Task: estimate the EAM (force field) result for CoNi2Al3 (space group P2/m).
Answer: shear modulus (VRH average) 80.89 GPa, isotropic Young's modulus in the Voigt–Reuss–Hill (VRH) scheme 206.9 GPa, maximum zone-centre phonon frequency ω_max of the modelled cell 391.8 1/cm and configurational energy (P21/m ordering taken as zero) 41.82 meV/atom

Q: What does r2SCAN give for wurtzite AlSb (space group P63mc)?
A: The shear modulus (VRH average) is 31.74 GPa, the isotropic Young's modulus in the Voigt–Reuss–Hill (VRH) scheme is 80.04 GPa, the second-order elastic constant C11 is 102.6 GPa, the second-order elastic constant C12 is 37.30 GPa and the second-order elastic constant C13 is 25.72 GPa.
Measurements on AlSb (F-43m) find a shear modulus of 31.9 GPa and a Young's modulus of 83 GPa (polycrystal, 298 K).